Computed values

## LaAl4AgS8 (#160)
PBEsol results
theoretical min. direct gap: 1.611 eV

## CsLiCdS2 (#119)
PBEsol results
static dielectric constant ε0: 10.5

## elemental silicon-III, under biaxial strain of +0.5% in the (110) plane
spline MEAM (force field) results
lowest q = 0 optical phonon frequency ν_opt (minus sign if imaginary): 245.9 cm^-1

## chalcopyrite magnesium silicon diphosphide (#122), uniaxially strained by -2% along [110]
AM05 results
strain energy Es: 1.943 meV per atom
uniaxial stress (tension positive): -1.484 GPa

## Ni2AlSi2 (P-3m1)
MACE-MPA-0 (machine-learned potential) results
volume: 12.7 Å³ per atom

## LiC2N2Br (#12)
r2SCAN results
hole effective mass (harmonic mean over directions): 1.410 m₀

## La6AsP3Se2 (#5)
HSE06 results
theoretical energy band gap: 0.00 eV

## In3Ga3Al2P8 (#160)
PET-OMAD-S (machine-learned potential) results
volume: 22.1 Å³ per atom

## nickel digermanide (NiGe2) (#58)
SevenNet-0 (machine-learned potential) results
volume: 16.0 Å³ per atom

## B2 VRu, uniaxially strained by +4.5% along [111]
PET-OMAD-S (machine-learned potential) results
volume: 13.3 Å³ per atom
lab value: unstrained VRu (Pm-3m): volume = 13.37 Å³/atom (diffraction)

## Ag2Sn3 (#164)
vdW-DF2 results
remark: without LO-TO splitting
ω_max(Γ): 106 cm^-1

## Al6BAs7 (#160)
PBEsol results
compression modulus: 76 GPa